At the SCAN level, WNbS₂Te₂ (P6̄m2) shows a calculated electronic band gap of 0.00 eV.
According to HSE06@PBE, NbTaLiKO₆ (R3) has a calculated electronic band gap of 4.59 eV.
According to GGA-PBE, TaNb3S8 (P3m1) has a calculated electronic band gap of 0.00 eV.
According to GGA-PBE, SnGe₄SeTe₄ (Cm) ((010) biaxial strain, ε = +2%) has a calculated electronic band gap of 0.35 eV.
At the r²SCAN level, a nanosheet of Zr₃HfSe₆S₂ shows a calculated electronic band gap of 0.73 eV.
At the PBE+U level, Ti3GeO8 (P3m1) shows a calculated electronic band gap of 4.06 eV.
At the GGA-PBEsol level, AuSbV₂O₇ (C2) shows a calculated electronic band gap of 1.79 eV.
At the GGA-PBE level, ScAlO3 (C2/m) (-0.8% biaxial strain in the (001) plane) shows a calculated electronic band gap of 4.21 eV.
As measured, CoAl (Pm-3m) has a band gap of 0 eV (metallic, no gap). At the r²SCAN level, CoAl (R3̄m) shows a calculated electronic band gap of 0.00 eV.
At the MS2 level, MoTa₂N₃ (P6̄) (using the Ta₂NbN₃ cell parameters) shows a calculated electronic band gap of 0.00 eV.
At the HSE06@PBE level, ZnSrSi₂O₆ (C2/c) (using the CaZnSi₂O₆ cell parameters) shows a calculated electronic band gap of 6.43 eV.
As measured, Al2YSi2 (P-3m1) has a band gap of 0 eV (CaAl2Si2 type, a metal, no gap). At the GGA-PBE level, Al₂YSi₂ (P3̄m1) shows a calculated electronic band gap of 0.00 eV.
According to GGA-PBE, V₂MoHfO₈ (P2) has a calculated electronic band gap of 0.00 eV.
According to AM05, TiW3Al2C2 (P3m1) has a calculated electronic band gap of 0.00 eV.
In the lab, unstrained YbMg2Bi2 (P-3m1) shows a band gap of 0.2 eV (powder, thermal gap from Arrhenius fit of intrinsic resistivity). At the HSE06 level, YbMg2Bi2 (P-3m1) (+1.2% biaxial strain in the (0001) plane) (remark: 4f levels left out) shows a calculated electronic band gap of 0.75 eV.
According to r²SCAN, Ga₂AlYN₄ (I4̄) (uniaxial ε_[001] = +1.6%, ε⊥ = 0) has a calculated electronic band gap of 2.38 eV.
According to GGA-PBE, a nanosheet of ordered NiSe₀.₅Te₀.₅ (uniaxial Δa/a0 = +1.2%, with a the shortest lattice vector) has a calculated electronic band gap of 0.00 eV.
According to WC, GaB₂PAs₂ (P3m1) has a calculated electronic band gap of 0.56 eV.
Experiment gives SiO2 (hexagonal, P3121) a band gap of 8.9 eV (direct). At the GW (G₀W₀@PBE) level, silicon(IV) oxide (SiO₂) (P6₃22) shows a calculated electronic band gap of 8.58 eV.
At the HSE06@PBE level, MgSnSiGeN₄ (Cm) ((001) plane strained biaxially by +2%, remaining dimensions unchanged) shows a calculated electronic band gap of 1.84 eV.
According to GGA-PBEsol, NaLaHf2O6 (I-42m) has a calculated electronic band gap of 4.02 eV.
According to HSE06, MgGe₂SnTe₅ (P3m1) has a calculated electronic band gap of 0.00 eV.
According to LDA, Al₃Sc₂BN₆ (Cm) has a calculated electronic band gap of 2.76 eV.
According to RPBE, rock-salt magnesium monosulfide has a calculated electronic band gap of 2.87 eV.